PON (space group P-6) was studied in r2SCAN meta-GGA, where its calculated density equals 2.20 g/cc, its energy above the convex hull of competing phases equals 195 meV per atom and its atomization energy per atom equals 4.76 eV per atom.

Sr₂OTe (space group I-42d) was studied in r2SCAN meta-GGA, where its calculated band-gap energy equals 2.73 eV.

Within r2SCAN meta-GGA, ScBeCF (space group P6₃mc) is found to have an elastic shear modulus of 99 GPa and a Young modulus of 239 GPa.

Within r2SCAN meta-GGA, Ti₄RuGe (space group Cmmm) is found to have a total magnetic moment per atom of 0.00 Bohr magnetons per atom.

Within r2SCAN meta-GGA, Cu₂PtRuO₅ (space group P-1) is found to have a total magnetic moment per atom of 0.00 Bohr magnetons per atom.

Within r2SCAN meta-GGA, LuMnAl₂ (space group Cmcm) is found to have an elastic shear modulus of 61 GPa and a Young modulus of 147 GPa.

Cu₂PSe₄F (space group P-42m) was studied in r2SCAN+rVV10, where its calculated density equals 4.94 g/cc, its energy above the convex hull of competing phases equals 36 meV per atom, its atomization energy per atom equals 3.46 eV per atom and its DOS at EF equals 0.75 per eV per atom.

MgZn₃S₄ (space group C2) was studied in r2SCAN meta-GGA, where its calculated band-gap energy equals 2.37 eV. Experimentally, Zn0.75Mg0.25S (alloy, P63mc) has a band gap of 3.95 eV (film, 300 K, optical transmission).